Ca2PbSnTe4 (space group R-3m), light: sun, lifetime: 1, gap: HSE06, bands: semilocal by a photovoltaic cell's simulation (drift-diffusion, with HSE06's gap and AMSET on r²SCAN's bands) -> solar-to-electric conversion efficiency 12.31 %, Voc (solar illumination) 0.55 V, short-circuit responsivity under the solar spectrum 311 mA/W, FF under sunlight 72 %
AlNi5Fe2 (space group #139) by r²SCAN -> magnetic moment 0.99 μ_B/atom
LaRh3B2 (space group P6/mmm), (11-21) surface by r²SCAN -> workfunction 3.56 eV
Nd3LaO6 (space group #148) by HSE (remark: 4f moments left out) -> magnetic moment 0.00 μ_B/atom
IrSi2 (space group #225) by r²SCAN -> magnetic moment 0.00 μ_B/atom
Fe5Ge2 (space group R-3m) by r²SCAN -> maximum local magnetic moment 2.83 μ_B, saturation magnetization 1.66 T, absolute spin polarisation at the Fermi level 13 %, FM stabilisation energy against the most favourable competing order 94 meV per magnetic atom
Bi2SrO6 (space group #162), temperature: 300 by Boltzmann equation in PET-MAD, on a structure that the potential relaxed and DFT didn't -> mean lattice thermal conductivity κ_L at 300 K (BTE, machine learning potential) 6.40 W/m·K, κ_ph at 300 K along the most thermally conductive direction, from the BTE using a machine learning potential (MLP) 7.65 W/m·K, smallest principal value of the MLIP-based BTE lattice thermal conductivity tensor at 300 K 3.91 W/m·K, max-to-min anisotropy ratio of the phonon thermal conductivity at 300 K from BTE calculations with a machine-learned force field 1.96, average isotopically pure lattice thermal conductivity at 300 K (BTE, machine-learning potential) 6.41 W/m·K, average phonon linewidth as a percentage of frequency at 300 K from a BTE calculation with a machine learning potential (MLP) 1.22 %
antiperovskite Fe3RhN (space group Pm-3m) by r²SCAN -> mean atomic volume 11.3 Å³ per atom
Y3NTe3 (space group #14) by r²SCAN+rVV10 -> bulk modulus B 55 GPa
CaTiO3 (space group R-3), no spin by r²SCAN -> mean atomic volume 12.1 Å³ per atom [experiment: CaTiO3 (Pnma): volume 11.17 Å³/atom (diffraction)]
NaSi (sodium silicide) (space group #15) by HSE -> calculated bandgap 1.68 eV
CoNb4Si(221) surface (space group #124), without spin polarization by GGA-PBEsol -> E_surf 2.81 J/m^2
MgWRu2 (space group Fm-3m) by r²SCAN -> mean atomic volume 14.5 Å³ per atom
YPd15Sn4 (space group P4/mmm) by r²SCAN -> mean atomic volume 16.3 Å³ per atom
MgMnO3 (space group R-3) by r²SCAN+U -> ΔH_f -2.39 eV atom⁻¹
ZrWO4 (space group I41/amd) by r²SCAN -> maximum local magnetic moment 1.07 μ_B, saturation magnetization 0.00 T, FM stabilisation energy against the most favourable competing order -4 meV per magnetic atom
BaGdZn2Ge2 (space group P-3m1) by r²SCAN -> mean atomic volume 23.9 Å³ per atom
In2CuLiS4 (space group #82) by r²SCAN -> magnetic moment 0.00 μ_B/atom
V3Se2 (space group #139) by r²SCAN+rVV10 -> theoretical density 6.08 g/cc, signed distance to the hull of all other phases (positive above) 210 meV per atom, cohesion energy 4.68 eV atom⁻¹, N(E_F) 0.45 per eV per atom
ZnPtTi6 (space group #200) by r²SCAN -> magnetic moment 0.00 μ_B/atom
Nb3InO9 (space group #4) by r²SCAN -> magnetic moment 0.00 μ_B/atom
Sr2Cu6P5 (space group I4/mmm) by r²SCAN -> shear modulus of elasticity 57 GPa, Young's modulus of elasticity 143 GPa
NiBa3O4(0001) surface (space group #148) by r²SCAN+U -> VBM depth below vacuum 3.42 eV
InAl4Sb5 (space group Imm2) by AMSET (on r²SCAN's bands) -> μ_e in the photovoltaic cell 480.0 cm²/Vs, hole drift mobility in the PV cell 433.6 cm²/Vs